{"compound": "CsCl-type cesium iodide", "space_group": "Pm-3m", "method": "DFT-LDA", "Poisson's ratio (Voigt–Reuss–Hill average)": 0.252, "isotropic aggregate V_P [km s⁻¹]": 2.450, "aggregate shear-wave velocity V_S [km s⁻¹]": 1.410, "Debye temperature from elastic wave velocities [K]": 133.2, "expt.": "Poisson's ratio = 0.26 (CsCl type), longitudinal speed of sound = 2.212 km/s (CsCl structure, polycrystal, derived from elastic constants and density, VRH average), transverse speed of sound = 1.276 km/s (CsCl type, 286 K, Hill average of single-crystal elastic constants, ultrasonic pulse), Debye temperature = 116.4 K (CsCl type, 286 K, from elastic constants, Hill average of single-crystal elastic constants, ultrasonic pulse)"}
{"compound": "AgCuZnTiSe4", "space_group": "I-4", "method": "r2SCAN meta-GGA", "minimum optical phonon frequency ω_min at the Γ point (imaginary modes negative) [cm⁻¹]": 43.04}
{"compound": "Hf3Ti3Mo2WCu3", "space_group": "Imm2", "method": "PET-MAD-S 1.6 (machine-learned potential)", "atomic volume [Å^3/atom]": 16.1}
{"compound": "ZrTiSi2", "space_group": "Pmn2_1", "method": "HSE06 hybrid DFT", "DOS near E_F (about ±0.2 eV) [states/eV per atom]": 0.204}
{"compound": "V4InAlC2", "space_group": "P-6m2", "method": "MACE-MPA-0 (machine-learned potential)", "remark": "without LO-TO splitting", "top zone-centre optical mode [cm⁻¹]": 549}
{"compound": "In2PdNi", "space_group": "P4/mmm", "system": "on the lattice of Mg2PdNi", "method": "r2SCAN meta-GGA", "magnetization M [μB/atom]": 0.00}
{"compound": "HfPtS4", "space_group": "P-3m1", "system": "+1% biaxial strain in the (0001) plane", "method": "rVV10", "strain energy E_s [meV/atom]": 2.292, "mean in-plane stress σ_∥ (positive = tensile) [GPa]": 1.762}
{"compound": "HfZrS2Se2", "space_group": "Cm", "system": "+1% uniaxial strain along [010]", "method": "MN12-SX", "computed lowest direct band-gap energy E_dir [eV]": 1.585}
{"compound": "zinc-blende beryllium selenide", "system": "-1.2% biaxial strain in the (111) plane", "method": "HSE06 hybrid DFT", "minimum optical phonon frequency ω_min at the Γ point (imaginary modes negative) [cm⁻¹]": 518.2}
{"compound": "Ag2GeSe2Te", "space_group": "Imm2", "method": "PET-OMAD-S (machine-learned potential)", "remark": "without LO-TO splitting", "top zone-centre optical mode [cm⁻¹]": 271}
{"compound": "LaAuCdSb2", "space_group": "P3m1", "system": "on the lattice of LaAuZnSb2", "method": "PET-MAD-S 1.6 (machine-learned potential)", "minimum optical phonon frequency ω_min at the Γ point (imaginary modes negative) [cm⁻¹]": 23.20}
{"compound": "YNiAgZn", "space_group": "R3m", "method": "HSE06 hybrid DFT", "remark": "without LO-TO splitting", "top zone-centre optical mode [cm⁻¹]": 192}
{"compound": "K2Ba2BiSb", "space_group": "P-4m2", "method": "DFT-LDA", "atomic volume [Å^3/atom]": 44.2}
{"compound": "MgCd2HgS4", "space_group": "P3m1", "method": "r2SCAN-L", "formation energy per atom [eV/atom]": -0.82}
{"compound": "Rh2CuAl", "space_group": "P4/mmm", "method": "DFT (PBEsol)", "remark": "doubtful: differences from other cells or methods may come from unequal k-meshes, smearings or other settings", "minimum optical phonon frequency ω_min at the Γ point (imaginary modes negative) [cm⁻¹]": 96.31}
{"compound": "Be2Al2Si2P5N", "space_group": "P1", "method": "WC", "computed lowest direct band-gap energy E_dir [eV]": 1.006}
{"compound": "V6Ge2P", "space_group": "P-62m", "method": "PET-OMat-S (machine-learned potential)", "Voigt–Reuss–Hill shear modulus [GPa]": 81.31, "E_Hill [GPa]": 210.9, "stiffness matrix element C11 [GPa]": 281.0, "stiffness matrix element C12 [GPa]": 141.7, "stiffness matrix element C13 [GPa]": 115.5, "stiffness matrix element C33 [GPa]": 253.9}
{"compound": "Ta2MoWC2", "space_group": "P3m1", "method": "r2SCAN meta-GGA", "phonon resistivity ρ_ph perpendicular to c at room temperature [μΩ·cm]": 17.67, "300 K lattice-scattering resistivity along c [μΩ·cm]": 15.79, "electron-phonon coupling constant λ": 0.450, "average distance an electron travels between collisions at room temperature [nm]": 7.011}
{"compound": "chalcopyrite lithium thioindate", "space_group": "I-42d", "method": "r2SCAN meta-GGA", "remark": "without LO-TO splitting", "top zone-centre optical mode [cm⁻¹]": 373, "expt.": "LiInS2 (Pna21): highest zone-centre phonon = 400 cm⁻¹ (at room temperature, by infrared reflectivity, on a single crystal)"}
{"compound": "KHClI", "space_group": "Pm", "method": "SCAN+rVV10", "remark": "doubtful", "orientationally averaged effective hole mass (harmonic average) [m_0]": 1.372}
{"compound": "LuGaO3", "space_group": "Imma", "method": "r2SCAN meta-GGA", "computed E_g [eV]": 4.32}
{"compound": "Ba4BiAs3O10", "space_group": "P1", "system": "on the lattice of Ba4BiSb3O10", "method": "DFT (PBEsol)", "remark": "without LO-TO splitting", "top zone-centre optical mode [cm⁻¹]": 695}
{"compound": "MnPd2Pb", "space_group": "Fm-3m", "system": "+2.4% biaxial strain in the (001) plane", "method": "DFT-LDA", "magnetization M [μB/atom]": 1.05}
{"compound": "SrZn2Al2", "space_group": "I4/mmm", "method": "WC", "remark": "without LO-TO splitting", "top zone-centre optical mode [cm⁻¹]": 265}
{"compound": "WPt2", "space_group": "I4/mmm", "method": "GAM", "remark": "doubtful", "Fermi-surface average of v_F [10⁵ m/s]": 1.912}
{"compound": "IrRhSn4", "space_group": "P4/mmm", "method": "HSE06 hybrid DFT", "DOS near E_F (about ±0.2 eV) [states/eV per atom]": 0.273}
{"compound": "KLu2FeO6", "space_group": "R-3", "method": "r2SCAN meta-GGA", "minimum optical phonon frequency ω_min at the Γ point (imaginary modes negative) [cm⁻¹]": 74.67}
{"compound": "Ca2Mg3Ga", "space_group": "R-3m", "method": "optB86b-vdW", "atomic volume [Å^3/atom]": 25.3}
{"compound": "yttrium scandate (YScO3)", "space_group": "P2_1/m", "method": "r2SCAN meta-GGA", "mean distance d_avg of the 7 nearest atoms from the Y site [Å]": 2.352}
{"compound": "W2Mo4RuIr", "space_group": "Pmmm", "method": "PET-OMAD-S (machine-learned potential)", "minimum optical phonon frequency ω_min at the Γ point (imaginary modes negative) [cm⁻¹]": 87.06}
{"compound": "SnSiGe2", "space_group": "Pmm2", "system": "at 4.5 GPa", "method": "HSE06 hybrid DFT", "computed E_g [eV]": 0.32}
{"compound": "HgCuSe2", "space_group": "P3m1", "method": "DFT (PBEsol)", "remark": "without LO-TO splitting", "top zone-centre optical mode [cm⁻¹]": 206}